CaMg14FeO16 in Pmmm, (100) surface | r²SCAN+U+rVV10 | surface energy σ: 1.1 J m⁻²
Sc5Ti3N8 in R-3m | DFT (PBEsol) | bulk modulus K: 246 GPa
gold(III) oxide in Fdd2, interstitial He (He_i) | r2SCAN meta-GGA (remark: in a cell of 20 atoms) | single-atom helium binding energy in the host: -0.99 eV | excess volume of the cell with one added He atom over the pristine cell: 6.8 Å³
Mg3Cu3Ga8 in Immm, (100) surface | r2SCAN meta-GGA | vacuum work function: 4.3 eV
(110)-oriented SrPdGe3 surface in I4mm | r2SCAN meta-GGA | surface energy σ: 0.8 J m⁻²
Fe6GaAl5 in Cmmm | r2SCAN meta-GGA | energy cost of the most favourable interchange of two atoms of different species: 0.03 eV
Ba8Ge7O21(SO3) in P1 | HSE06 hybrid DFT | calculated band gap: 4.7 eV
Zn32O15Se16S in I-4 | r²SCANh | calculated band gap: 1.7 eV
Ca4Bi2O9 in P-3c1, neutral Bi vacancy (V_Bi) | r2SCAN meta-GGA | vacancy-induced Δμ_tot: 1 Bohr magnetons
Nb4CoSi in P4/mcc | r2SCAN meta-GGA | elongation of the equilibrium crystal habit: 1 | Wulff shape flatness: 1.03 | area-weighted mean surface energy from the Wulff construction: 2.586 J m⁻² | formation energy at a particle size of 5 nm: -0.032 eV atom⁻¹ | sphericity of the Wulff shape: 0.97
(102)-oriented HfCuSiAs surface in P4/nmm | r²SCAN+rVV10 | surface energy σ: 1.6 J m⁻²
(100)-oriented GaZr6N3 surface in P21/m | DFT-LDA | vacuum work function: 4.0 eV
(33-1)-oriented InGa2As3 surface in Cc | r2SCAN meta-GGA | surface energy σ: 0.7 J m⁻²
FeIn24As7Te24 in Cm | r²SCAN+rVV10 | density: 5.69 g/cm³ | cohesive energy: 3.01 eV atom⁻¹
Hf3Te in I-4 | r²SCAN+rVV10 | G: 46 GPa | modulus of elasticity in tension: 123 GPa
CaYO(BO3) in Pnma | r²SCAN+rVV10 | formation energy from the elements: -3.4 eV atom⁻¹
Ag2SiSe3 in Cmc21, Mn substituting for Si (Mn_Si) | r²SCAN+rVV10, against HSE06's band edges | acceptor level above the VBM: 0.52 eV | trap depth of the deepest defect level, relative to the nearest band edge: 0.52 eV | peak emission energy E_em of the defect: 0.82 eV | classical barrier for nonradiative carrier capture: 1.18 eV
wurtsalt ZnZrN2 in P3m1 | r²SCANh | total magnetic moment per atom: 0.0 μB per atom
La2O(CN2)2 in C2/c | r2SCAN meta-GGA | volume per atom: 14 Å³ per atom; vs observed: volume = 13.86 Å³/atom (diffraction)
(101)-oriented CaSbS2Br surface in Pnma | r²SCAN+rVV10 | surface energy σ: 0.3 J m⁻²
Sr16Y7Bi8RhO48 in P-1 | r²SCANh | calculated band gap: 2.1 eV
LaAl4 in I4/mmm | r2SCAN meta-GGA | volume per atom: 21 Å³ per atom
(0001)-oriented Fe3GaN surface in R-3m | r2SCAN meta-GGA | surface energy σ: 1.6 J m⁻²
Cs3Te22 in I4/m | r²SCAN+rVV10 | density: 5.69 g/cm³ | decomposition energy (negative if stable): 12 meV atom⁻¹ | cohesive energy: 2.57 eV atom⁻¹ | electronic density of states at the Fermi level N(E_F): 0.25 per eV per atom